AlInN2 (P3m1) by PBE0@PBE -> computed band gap E_g 2.8 eV [expt.: Al0.5In0.5N (alloy, wurtzite, P63mc): optical gap = 2.56 eV (film, sputtered on sapphire, degenerate n-type 10^20-10^21 cm-3, Burstein-Moss shifted)]
Mg2Si (Fm-3m) by PET-MAD-S 1.6 (machine-learned potential) -> mean atomic volume 21 Å3/atom [expt.: volume = 21.22 Å³/atom (diffraction)]
CoNiGe4 (P4/mmm) by PET-OMat-S (machine-learned potential) -> Voigt–Reuss–Hill shear modulus 34.53 GPa, VRH Young's modulus 94.87 GPa, second-order elastic constant C11 168.4 GPa, second-order elastic constant C12 109.3 GPa, second-order elastic constant C13 98.88 GPa, second-order elastic constant C33 177.3 GPa
MnNi3Zn4 (P4/mmm) by MACE-MPA-0 (machine-learned potential) -> Voigt–Reuss–Hill shear modulus 55.79 GPa, VRH Young's modulus 146.6 GPa, second-order elastic constant C11 206.3 GPa, second-order elastic constant C12 63.02 GPa, second-order elastic constant C13 122.5 GPa, second-order elastic constant C33 150.5 GPa
HfZrTi2Ge4 (Pmm2), 1 + 1 superlattice by GGA-PBE -> mass density 7.670 g/cm^3, average nearest-neighbor distance 2.665 Å, cell length a 3.853 Å, b 7.542 Å, length of lattice vector c 4.887 Å, avg. distance from Hf to its 12 NNs 3.008 Å
Cd2Hg2S3Se (Amm2), 1 + 1 superlattice by r²SCAN (remark: doubtful: it includes the strain energy of another functional's geometry) -> formation energy from the elements -0.5 eV/atom
SnHfS2Se2 (P3m1) by DFT-LDA -> electron effective mass 0.46 m_e
WSTe, sheet by DFT-LDA -> computed minimum vertical band gap 1.731 eV
VS2 (vanadium disulfide), atomically thin sheet by rSCAN -> magnetic moment 0.3 μB/atom
BiSbSe2Te, atomically thin sheet, 180°-twisted bilayer, Se-on-Se stacking by PBE+D3(BJ) -> cell length a 4.132 Å, average nearest-neighbor distance 2.896 Å, z_max − z_min of the atomic positions 18.04 Å, vertical separation of the two layer centers 10.79 Å
Ni2PdPt3CoFe (Pmm2), m/n superlattice, m = 2, n = 2 by SevenNet-0 (machine-learned potential) -> mean atomic volume 13 Å3/atom
GaAlIn2As2P2 (Pmm2), m/n superlattice, m = 1, n = 1 by GGA-PBEsol -> reciprocal of the direction-averaged inverse hole effective mass 0.127 m_e
Cu4O2SeS (P21), m/n superlattice, m = 2, n = 2 by GGA-PBEsol -> mass density 5.827 g/cm^3, average nearest-neighbor distance 2.048 Å, cell length a 5.705 Å, lattice parameter β (conventional cell) 91.22 degrees, avg. distance from Se to its 4 NNs 2.358 Å, avg. distance from S to its 4 NNs 2.244 Å
Al5W (P6322) by LAK -> formation energy from the elements -0.2 eV/atom
A15 Nb3Sb by PET-OMAD-S (machine-learned potential) -> formation energy from the elements -0.3 eV/atom
GaInS2, atomically thin sheet, bilayer, 0° twist, S over deeper-lying S by PBE+D3(BJ) -> binding energy per unit area between the two layers 0.283 J/m²
TiHfCN (P3m1), m/n superlattice, m = 1, n = 1 by MACE-MPA-0 (machine-learned potential) -> Voigt–Reuss–Hill shear modulus 132.0 GPa, VRH Young's modulus 332.8 GPa, highest Gamma-point phonon wavenumber of the calculated cell 629.5 cm-1, polycrystalline Poisson's ratio ν (Hill average) 0.260, v_L (polycrystal) 6.577 km/s, shear sound speed (polycrystalline) 3.745 km/s [expt.: TiHfCN (alloy, Fm-3m): Poisson's ratio = 0.21 (sound velocity)]
SbAsS2I2 (Pmc21), m/n superlattice, m = 4, n = 4 by PBE+D3(BJ) -> formation energy from the elements -0.4 eV/atom
PbSnSTe (Pm), m/n superlattice, m = 1, n = 1 by GGA-PBE -> formation energy from the elements -0.4 eV/atom
MoTaN2 (P-6m2) by rSCAN -> computed band gap E_g 0.0 eV
Bi2Se2Te, sheet, two layers, parallel, Se over Te by vdW-DF-cx -> binding energy per unit area between the two layers 0.399 J/m²
A-lanthanum oxide by DFT-LDA -> mean high-frequency relative permittivity 4.840, static refractive index n(0) averaged over directions 2.200, birefringence n_∥ − n_⊥ relative to the optic axis -0.015 [expt.: electronic permittivity = 4 (from refractive index squared), refractive index = 2.03 (at 589 nm, only one index listed)]
MoSe2 (molybdenum diselenide), atomically thin sheet, parallel-stacked bilayer, Se on top of Se by HSE06@PBE -> electron affinity χ 3.5 eV
GaSe (gallium selenide), atomically thin sheet, double layer, 180° relative rotation, Se facing a hollow of the other layer by PBE+D3(BJ) -> cell length a 3.779 Å, average nearest-neighbor distance 2.469 Å, z_max − z_min of the atomic positions 12.75 Å, vertical separation of the two layer centers 7.921 Å